Calculated properties

With revPBE, we obtain for HgCl₂ (Pnma, no. 62) (remark: it relaxed far from the starting structure) an a-axis length of 15.693 angstrom, a cell length b of 8.480 angstrom and a c of 4.821 angstrom. In experiments on it, a = 12.735, b = 5.963, c = 4.325 Å (diffraction, on the paper's own axes).

With r²SCAN+rVV10, we obtain for Tl₄PbTe₃ (I4/mcm, no. 140) an a-axis length of 8.870 angstrom and a c of 13.137 angstrom. When it is measured, a = 8.841, c = 13.056 Å (tetragonal, X-ray diffraction).

Calculations on Ti2AlN (P63/mmc) with r²SCANh yield an a-axis length of 2.964 angstrom and a c of 13.598 angstrom. Measurements on it find a = 2.999, c = 13.65 Å.

With B3LYP, we obtain for NaInTe₂ (I4/mcm, no. 140) an a-axis length of 8.633 angstrom and a c of 7.412 angstrom. Experiment gives it a = 8.33 Å.

Calculations on Bi₂Mo₃O₁₂ (P2₁/c, no. 14) with r²SCANh yield an a-axis length of 7.692 angstrom, a cell length b of 11.455 angstrom, a c of 11.957 angstrom and a β angle of 114.69 °.

Calculations on B2 LaMg (Pm-3m) with r²SCAN+D4 yield an a-axis length of 3.966 angstrom. Experimentally, it has a = 3.97 Å (diffraction).

Calculations on spinel CoCr₂O₄ with r²SCANh yield an a-axis length of 8.313 angstrom. Experiment gives CoCr2O4 (Fd-3m) a = 8.332 Å (spinel, X-ray diffraction).

Calculations on Fe₂(SeO₃)₃ (P6₃/m, no. 176) with r²SCAN+D3 (remark: D3 may have made this false) yield an a-axis length of 7.843 angstrom and a c of 7.332 angstrom. As measured, it has a = 7.872, c = 7.326 Å (single crystal, single-crystal X-ray diffraction).

Calculations on CaMn2O4 (Pbcm) with MS2 yield an a-axis length of 3.171 angstrom, a cell length b of 9.918 angstrom and a c of 9.658 angstrom. Measurements on CaMn2O4 (Pbcm) find a = 3.159, b = 9.996, c = 9.678 Å (300 K, diffraction, on the paper's own axes).

With r²SCAN+rVV10, we obtain for filled skutterudite LaOs₄Sb₁₂ an a-axis length of 9.332 angstrom. In the lab, it shows a = 9.303 Å (X-ray diffraction).

Calculations on cubic Laves phase PrPt₂ with r²SCAN-L yield an a-axis length of 7.839 angstrom. When it is measured, a = 7.709 Å (diffraction).

With PBEsol, we obtain for Eu₃Fe₅O₁₂ garnet an a-axis length of 12.323 angstrom. In experiments on it, a = 12.498 Å (garnet).

With r²SCAN+rVV10, we obtain for Li₂MoO₄ (R3̄, no. 148) an a-axis length of 14.226 angstrom and a c of 9.494 angstrom. Measurements on Li2MoO4 (R-3) find a = 14.33, c = 9.584 Å.

With PBE+U, we obtain for clinopyroxene LiCrGe₂O₆ (P2₁/c, no. 14) an a-axis length of 9.648 angstrom, a cell length b of 8.843 angstrom, a c of 5.431 angstrom and a β angle of 102.93 °. Measurements on LiCrGe2O6 (P21/c) find a = 9.792, b = 8.715, c = 5.335 Å (monoclinic pyroxene, low-temperature, 2 K, neutron powder diffraction, on the paper's own axes).

Calculations on NaSmP₂S₆ (P2₁/c, no. 14) with PBE yield an a-axis length of 11.987 angstrom, a cell length b of 7.417 angstrom, a c of 11.176 angstrom and a β angle of 112.49 °.

Calculations on RhAs₃ (Im3̄, no. 204) with SCAN yield an a-axis length of 8.458 angstrom. As measured, it has a = 8.445 Å (skutterudite).

With HSE06+D3, we obtain for trirutile ZnTa₂O₆ an a-axis length of 4.712 angstrom and a c of 9.150 angstrom.

With HSE06+D3, we obtain for In₄Se₃ (Pnnm, no. 58) an a-axis length of 12.188 angstrom, a cell length b of 14.928 angstrom and a c of 4.072 angstrom. In experiments on it, a = 15.287, b = 12.306, c = 4.08 Å (powder X-ray diffraction, on the paper's own axes).

With HSEsol, we obtain for LaB₆ (Pm3̄m, no. 221) an a-axis length of 4.123 angstrom. In the lab, it shows a = 4.156 Å (cubic hexaboride).

With PBE, we obtain for K2CuIn3Se6 (C2/c) an a-axis length of 11.677 angstrom, a cell length b of 11.695 angstrom, a c of 21.790 angstrom and a β angle of 97.89 °.

With r²SCAN+D3, we obtain for Cs2AgSbCl6 double perovskite (Fm-3m) an a-axis length of 10.642 angstrom. As measured, it has a = 10.713 Å (powder X-ray diffraction).

With r2SCAN, we obtain for AlSb (F4̄3m, no. 216) an a-axis length of 6.175 angstrom. When it is measured, a = 6.135 Å (zinc blende).

With optB88-vdW, we obtain for CsCl-type LuPd an a-axis length of 3.429 angstrom. In experiments on it, a = 3.422 Å (diffraction).

With r²SCANh, we obtain for Ni₂TiSn (Fm3̄m, no. 225) an a-axis length of 6.047 angstrom. Experimentally, it has a = 6.089 Å (AlCu2Mn type, powder).